| formula | symmetry | case | experiment | method | V/N [Å^3/atom] |
|---|---|---|---|---|---|
| monoclinic CdZn₂HgSe₃Te | Cm, No. 8 | - | - | PBEsol | 27 |
| HBr phase III | Cmc21 | at 0.5 GPa | HBr (Cmc21) at ambient pressure: volume = 23.36 Å³/atom (diffraction) | r2SCAN+D3(BJ) | 21 |
| Sn3STe5 | P3m1 | - | - | BEEF-vdW | 31 |
| tetragonal ordered Ti₀.₅Zr₁.₅Pd | P4mm, No. 99 | - | - | PET-OMat-S (machine-learned potential) | 19 |
| triclinic Pt₅Sn | P1̄, No. 2 | - | - | PBEsol | 16 |
| ZrMg5 | P2/m | - | - | HSE06 | 22 |
| tetragonal V₃Ni₂ | I4/mmm, No. 139 | +1% [001] uniaxial strain | - | HSE06 | 12 |
| cubic ZrPd₂In | Fm3̄m, No. 225 | - | - | LDA | 17 |
| cubic IrGa₂ | Fm3̄m, No. 225 | - | IrGa2 (Cmcm): volume = 15.32 Å³/atom (diffraction) | AM05+SOC | 17 |
| tetragonal HfZrRu₂Sb₂ | P4̄m2, No. 115 | - | - | PET-MAD-S 1.6 (machine-learned potential) | 21 |
| monoclinic LaAlPAs | Cm, No. 8 | - | - | HSE06 | 26 |
| orthorhombic Cu₃VS₂Te₂ | Cmm2, No. 35 | - | - | PBEsol | 22 |
| SnGe8Pb3 | Pmm2 | at 0.5 GPa | - | r2SCAN | 28 |
| monoclinic Ba₄PtP | P2/m, No. 10 | - | - | PBEsol | 46 |
| orthorhombic Fe₆Al₃VSi₂ | Cmmm, No. 65 | -0.8% [001] uniaxial strain | - | HISS | 11 |
| Ag2AsS3 | Imm2 | - | - | SG4 | 21 |